{"formula": "TiIrSi2", "sg": "Pmc21", "xc": "PET-OMat-S (machine-learned potential)", "remark": "without LO-TO splitting", "ω_max(Γ) [cm⁻¹]": 468}
{"formula": "ordered Si0.5Ge0.5O2", "sg": "P21", "case": "(100) surface, slab thickness = 4.4 Å", "xc": "HSEsol", "electron affinity (EA) [eV]": 3.80}
{"formula": "ZrV2", "sg": "I41/amd", "case": "at a (001) biaxial strain of +2.4%", "xc": "GGA-PBEsol", "unit-cell parameter a [Å]": 5.253, "lattice constant c [Å]": 7.008}
{"formula": "RuCuAl4", "sg": "P4/mmm", "xc": "GGA-PBEsol", "lowest optical phonon frequency at Γ (imaginary shown as negative) [cm⁻¹]": 127.0}
{"formula": "GaAlSb2", "sg": "Cm", "case": "neutral Ga vacancy, under -1% of biaxial strain in the (11-20) plane, 32-atom cell, from the pure elements", "xc": "PET-MAD-S 1.6 (machine-learned potential)", "formation energy E_f [eV]": 2.51}
{"formula": "ordered W0.8Mo0.2C", "sg": "Cm", "case": "neutral missing C atom (site 5 of 5), supercell of 30 atoms", "xc": "r²SCAN", "mean outward displacement of first-shell atoms from the defect site [Å]": 0.024, "largest host-atom relaxation distance [Å]": 0.046}
{"formula": "TaAsBr", "sg": "R3m", "case": "sheet, 1 layer", "xc": "PBE+D3(BJ)", "DOS near EF (about ±0.2 eV) [states/eV per atom]": 1.047}
{"formula": "MgZn2O3", "sg": "P3m1", "case": "(11-20) surface, slab thickness = 6.5 Å", "xc": "PBE+D3(BJ)", "electron affinity (EA) [eV]": 3.91}
{"formula": "Fe", "case": "(111)-oriented slab, approximately 7 Å thick", "xc": "r²SCAN", "net magnetization [μ_B/atom]": 2.70}
{"formula": "VReSi4", "sg": "C2/m", "case": "(100) surface, slab thickness = 15.4 Å", "xc": "DFT-LDA", "DOS near EF (about ±0.2 eV) [states/eV per atom]": 0.462}
{"formula": "hcp Al", "sg": "P63/mmc", "xc": "DFT-LDA", "atomic volume [Å3/atom]": 15.8, "lab value": "Al (Fm-3m): volume = 16.60 Å³/atom (diffraction)"}
{"formula": "wurtzite GaN", "sg": "P63mc", "case": "(10-10) surface, 8.4 Å film", "xc": "GGA-PBE", "surface formation energy [J/m2]": 1.54}